{"compound": "TlCs₂As₃P₄", "space_group": "Cmc2₁, orthorhombic", "method": "r²SCAN+rVV10", "shear modulus of elasticity [GPa]": 6, "elastic modulus (E) [GPa]": 16}
{"compound": "TlIn3S3", "space_group": "Pnnm", "method": "r²SCAN", "magnetic moment [μB/atom]": 0.00}
{"compound": "WBaON₂", "space_group": "Pna2₁, orthorhombic", "method": "r²SCANh", "magnetic moment [μB/atom]": 0.00}
{"compound": "GeOsS", "space_group": "Pmn2₁, orthorhombic", "system": "temperature: 300, grain: 20", "method": "Boltzmann equation in r²SCAN+rVV10", "average lattice thermal conductivity at 300 K from the Boltzmann transport equation with r2SCAN [W/(m·K)]": 27.75, "worst-direction phonon thermal conductivity kph at 300 K (Boltzmann transport, r2SCAN) [W/(m·K)]": 26.79, "lattice thermal conductivity anisotropy ratio κ_max/κ_min at 300 K (BTE, r2SCAN)": 1.10, "average relative linewidth ⟨Γ/ω⟩ at 300 K from the r2SCAN phonon Boltzmann equation [%]": 0.44, "fractional contribution of intermode tunnelling to κph at T = 300 K from the phonon Boltzmann equation in r2SCAN [%]": 0.18, "orientationally averaged lattice contribution to the thermal conductivity for a crystallite size of 20 nm at 300 K (vdW-corrected r2SCAN) [W/(m·K)]": 6.51}
{"compound": "Au2SnSb", "space_group": "Pmn21", "method": "r²SCAN, from the Fermi surface", "average plasma frequency ωp [eV]": 4.06}
{"compound": "In4GaN5", "space_group": "Cmc21", "method": "r²SCAN", "computed band-gap energy [eV]": 0.39, "experiment": "Ga0.2In0.8N (alloy, P63mc): band gap = 0.98 eV (film, 10 K, photoluminescence)"}
{"compound": "Hf3ZrO8", "space_group": "P1", "method": "r²SCAN, of the electrons alone, at long wavelengths", "Δn": 0.056, "refractive index n": 2.188}
{"compound": "Cu₃NiTi", "space_group": "Cm, monoclinic", "method": "r²SCAN", "magnetic moment [μB/atom]": 0.00}
{"compound": "Nd2ScInO6", "space_group": "P31m", "system": "(10-10) surface", "method": "r²SCAN+rVV10", "surface energy σ [J m⁻²]": 1.28}
{"compound": "PSe", "space_group": "P2₁/c, monoclinic", "system": "(101) slab", "method": "r²SCAN+rVV10", "surface energy σ [J m⁻²]": 0.15}
{"compound": "HfTl₃S₂", "space_group": "R3m, rhombohedral", "method": "r²SCAN+rVV10, for the best-conducting or the mean polarisation", "remark": "above a zero of ε1 at 2.63 eV that is too damped to count", "lowest plasmon energy for the most conductive or the average polarisation [eV]": 11.62}
{"compound": "Y2Pd2O5", "space_group": "P42/m", "method": "r²SCAN", "ρ_calc [g/cm³]": 6.96, "E_hull (compound itself excluded from the hull) [meV per atom]": 5, "cohesive energy [eV per atom]": 5.80}
{"compound": "ordered ScGaTi₂Ta₀.₂₅Nb₀.₇₅SbO₁₂", "space_group": "Cm, monoclinic", "method": "r²SCAN", "formation energy per atom [eV per atom]": -2.80}
{"compound": "hafnium germanate", "space_group": "I4₁/a, tetragonal", "method": "r²SCAN", "formation energy per atom [eV per atom]": -2.83}
{"compound": "Mg5ZrTa2N8", "space_group": "P-1", "method": "r²SCAN with the gap of HSE06, with independent particles", "thin-film extinction coefficient (k) at λ = 193 nm": 1.25, "film refractive index at 193 nm": 2.19}
{"compound": "Ga₂CoLi", "space_group": "Fm3̄m, cubic", "method": "r²SCAN+rVV10", "remark": "the magnetic order is undecided", "largest atomic magnetic moment [μB]": 0.50, "Js [T]": 0.00, "absolute value of the spin polarization at EF [%]": 0.00, "lowest energy among non-FM spin configurations, referenced to FM [meV per magnetic atom]": -3}
{"compound": "HfTaCP", "space_group": "P63mc", "method": "r²SCAN", "magnetic moment [μB/atom]": 0.00}
{"compound": "LiFeTi2O6", "space_group": "R3", "method": "r²SCAN+U", "volume [Å³/atom]": 10.1}
{"compound": "K2Ti2O5", "space_group": "C2/m", "method": "r²SCAN", "magnetic moment [μB/atom]": 0.00}
{"compound": "TiNb3Te3I5", "space_group": "Cm", "method": "r²SCAN+rVV10", "ρ_calc [g/cm³]": 6.20, "E_hull (compound itself excluded from the hull) [meV per atom]": 39, "cohesive energy [eV per atom]": 4.01}
{"compound": "OsIr₃P₃Te₃Se₂", "space_group": "R3, rhombohedral", "method": "r²SCAN+rVV10", "magnetic moment [μB/atom]": 0.00}
{"compound": "Hf₂NiS₄", "space_group": "Fd3̄m, cubic", "method": "Boltzmann transport with scattering in proportion to the density of states (r²SCAN's bands fitted to HSE06's, with spin-orbit coupling)", "thermoelectric power of the undoped compound at 300 K, with relaxation time inversely proportional to the density of states [μV/K]": 12, "n-type Seebeck coefficient S (n = 10²⁰ cm⁻³, T = 300 K, scattering rate ∝ DOS) [μV/K]": -87, "S (p = 10²⁰ cm⁻³, T = 300 K, τ⁻¹ ∝ DOS) [μV/K]": 95}
{"compound": "Rh₂Si", "space_group": "Pnma, orthorhombic", "system": "(112) slab", "method": "r²SCAN", "electron work function [eV]": 4.70}
{"compound": "GaFe₇Ba₈Si₄O₂₈", "space_group": "P1, triclinic", "method": "r²SCAN+U", "ρ_calc [g/cm³]": 4.64, "E_hull (compound itself excluded from the hull) [meV per atom]": 9}